| formula | symmetry | case | method | remark | result | measured |
|---|---|---|---|---|---|---|
| YCuOTe | P4/nmm | - | SevenNet-0 (machine-learned potential) | - | energy of formation -1.87 eV per atom | - |
| CdZnGeSe4 | I-4 | - | PBEsol | - | energy of formation -0.44 eV per atom | - |
| Al3N2As | P3m1 | - | HSE06 | - | density of states within about 0.4 eV of the Fermi level 0.136 states/eV per atom | - |
| CsKNaH2F | I4mm | - | r2SCAN | doubtful: the cell and its end members may not have kept one structure | energy of mixing from CsNa2H2F and CsK2H2F in the Immm structure 15.14 meV/atom | - |
| CaPd3B | P4mm | +4.5% shear strain between [001] and [110] | PBEsol+DMFT | - | largest lasting moment of a d shell in the paramagnet 0.007 μB; largest instantaneous moment of a d shell 0.693 μB; mass enhancement of the quasiparticles 1.007 | - |
| TiFeCoSi | F-43m | - | BEEF-vdW | - | volume 11.7 Å³ per atom | - |
| HfSnO4 | Cmmm | -3% biaxial strain in the (001) plane | AM05 | - | calculated smallest direct gap 2.559 eV | - |
| CoMn8 | I4/mmm | - | r2SCAN | not the ground state; doubtful | density of states within about 0.2 eV of the Fermi level 1.469 states/eV per atom; shear modulus (Hill average) 130.6 GPa; Young's modulus (Hill average) 343.3 GPa; elastic constant C11 523.1 GPa; elastic constant C12 141.0 GPa; elastic constant C13 260.2 GPa | - |
| Rb2MgSiO4 | I-42m | - | mBJ | - | calculated band gap 6.06 eV | - |
| TaPt2Cu | Pmmm | - | EAM (force field) | without LO-TO splitting | top optical phonon 198 cm⁻¹ | - |
| WRu3Si2 | P4/mmm | - | HSEsol | - | calculated band gap 0.00 eV | - |
| W3NbSi2C6 | P3m1 | - | PBEsol | - | volume 12.0 Å³ per atom | - |
| In3B2As5 | R3m | - | SevenNet-l3i5 (machine-learned potential) | - | elastic constant C44 11.81 GPa; Poisson's ratio (Hill average) 0.402; Vickers hardness (empirical estimate) 1.573 GPa; longitudinal speed of sound in a polycrystal 3.438 km/s; transverse speed of sound in a polycrystal 1.391 km/s; elastic Debye temperature 165.3 K | - |
| KCoO2 | P4/nmm | - | PET-OMat-S (machine-learned potential) | not the ground state; without LO-TO splitting | top optical phonon 745 cm⁻¹ | - |
| K2NaTaO8 | I-42m | - | PBEsol | - | lowest optical phonon at the zone centre (negative if imaginary) 41.22 cm⁻¹; mean electronic relative permittivity 2.796; long-wavelength refractive index (mean over directions) 1.672; birefringence (extraordinary less ordinary index) 0.004 | - |
| AlMoPt6 | P4/mmm | - | PBEsol | - | volume 14.8 Å³ per atom | - |
| B2 NiMn | Pm-3m | +3% uniaxial strain along [001] | PET-OMat-S (machine-learned potential) | - | volume 12.4 Å³ per atom | unstrained NiMn (Pm-3m): volume 13.23 Å³/atom (diffraction) |
| hexagonal diamond Si | P63/mmc | +1.5% biaxial strain in the (0001) plane, other dimensions held | EDIP (force field) | - | lowest optical phonon at the zone centre (negative if imaginary) 183.1 cm⁻¹ | - |
| GaAlN2 | P3m1 | +2.4% biaxial strain in the (10-10) plane | PBEsol on HSE06 bands+SOC | - | electron mobility at 300 K (mean over directions) 1271 cm²/(V s); electron mobility at 300 K (in the strained plane, on average) 1291 cm²/(V s); electron mobility at 300 K (normal to the strained plane) 1231 cm²/(V s); hole mobility at 300 K (mean over directions) 97.24 cm²/(V s); hole mobility at 300 K (in the strained plane, on average) 38.79 cm²/(V s); hole mobility at 300 K (normal to the strained plane) 214.2 cm²/(V s) | Al0.5Ga0.5N (alloy, P63mc): electron mobility 33.6 cm²/(V s) (film, doped, 1.4e+18 carriers per cm³, 295 K, Hall mobility, van der Pauw Hall effect); Al0.5Ga0.5N (alloy, wurtzite, P63mc): hole mobility 2.7 cm²/(V s) (film, 2.2e+17 carriers per cm³, p-type, Mg-doped, on AlN/sapphire template) |
| SnSiGe2 | P3m1 | (0001) biaxial strain, ε = +3% | r2SCAN | doubtful: the k-mesh, or the interpolation on it, may be too coarse | density of states within about 0.2 eV of the Fermi level 0.046 states/eV per atom | - |
| SrAgCuZn | R3m | - | PET-OMAD-S (machine-learned potential) | without LO-TO splitting | top optical phonon 194 cm⁻¹ | - |
| calcium dioxide (CaO2) | Pna2_1 | - | PBEsol | - | lowest optical phonon at the zone centre (negative if imaginary) 133.9 cm⁻¹; mean electronic relative permittivity 3.512; long-wavelength refractive index (mean over directions) 1.874 | CaO2 (tetragonal, I4/mmm): refractive index 1.895 (at 589 nm) |
| TiNbWAl | P4mm | at 5 GPa | vdW-DF3-opt2 | - | volume 15.8 Å³ per atom | - |
| ScV3O4Br4 | Fmm2 | - | rVV10 | - | net moment 0.50 μB per atom | - |